DFT results

Task: estimate the r2SCAN result for an ordered Sn0.5Si0.5O2(010) slab (#65) (film thickness 16.1 Å).
Answer: ionization potential 7.42 eV

Q: What does PBE give for AgMg3 (#71)?
A: The formation energy is -0.11 eV atom⁻¹.

Task: estimate the PBEsol result for an ordered CoGe0.5Si0.5(100) slab (#4) (film thickness 17.9 Å).
Answer: average nearest-neighbour interatomic distance 2.316 Å, distance between the top and bottom atomic planes of the slab 16.60 Å and closest atom–atom distance 2.263 Å

Task: estimate the revPBE result for a neutral S-on-Al antisite in Al2S3 (R-3c) (30-atom cell, S-rich) (remark: doubtful: it includes the strain energy of another functional's geometry).
Answer: formation enthalpy 2.94 eV

Q: What does LDA give for δ-niobium nitride?
A: The calculated E_gap is 0.00 eV.
Measurements on it find a band gap of 0 eV (a metal, no gap).

Q: What does LDA give for WSiGe (#65)?
A: The average DOS within approximately ±0.4 eV of the Fermi level is 0.198 states/eV per atom.

Q: What does PBE give for the (11-20) surface of Hf4C3N (R-3m) (8.2 Å film)?
A: The E_surf is 3.43 J/m^2.

Task: estimate the PBEsol result for a L12 Pd3La(111) slab (#221) (film thickness 7.2 Å).
Answer: average nearest-neighbour interatomic distance 2.865 Å, distance between the top and bottom atomic planes of the slab 5.087 Å and closest atom–atom distance 2.845 Å

Task: estimate the PET-OMat-S (machine-learned potential) result for Mn2SiGe (P21).
Answer: G_Hill 96.77 GPa and Young's modulus E in the Hill approximation 224.7 GPa

Q: What does PBEsol give for a neutral oxygen monovacancy (site 2 of 2) in GaAlO3 (#155) (40-atom supercell)?
A: The average outward displacement of the defect's nearest neighbors is -0.097 Å and the maximum host-atom displacement Δr_max is 0.330 Å.

Task: estimate the vdW-DF-cx result for a TiZrCS(11-20) slab (#160) (film thickness 8.4 Å) (remark: doubtful: it includes the strain energy of another functional's geometry).
Answer: E_surf 2.46 J/m^2

Q: What does PBEsol give for an ordered Sc0.6In0.4N(010) slab (#71) (film thickness 4.6 Å)?
A: The calculated E_gap is 1.11 eV.

Task: estimate the HSE06@PBE result for Al2Ga2SiO8 (#12).
Answer: calculated maximum bandgap in the neighbourhood of the Fermi energy 5.329 eV and calculated highest occupied to lowest unoccupied eigenvalue gap 5.329 eV

Task: estimate the SevenNet-l3i5+D3(BJ) (machine-learned potential) result for the (0001) surface of beta-Si3N4 (P63/m) (4.4 Å film).
Answer: E_surf 3.15 J/m^2
In the lab, Si3N4 (phase not stated) shows a mean surface energy of 1.8 J/m² (clean powder).

Q: What does PBE+D3(BJ) give for a freestanding sheet of ordered BiSbS1.5Te1.5 (#8) (1 layer thick)?
A: The formation energy is -0.19 eV atom⁻¹.

Task: estimate the PBE result for the (100) surface plane of NaBiS2 (sodium bismuth sulfide) (#43) (film thickness 6.1 Å).
Answer: ionization potential 4.84 eV